First-principles data

crystal  symmetry  theory  result  lab value
GdPd  Cmcm  r2SCAN  mean atomic volume 22.9 Å3/atom  volume = 22.41 Å³/atom (diffraction)
10-µm 4H-Ga₃InN₄ drift region doped at 1×10^16 cm^-3  -  PBEsol  energy relative to the constituent binaries 63.5 meV/atom  -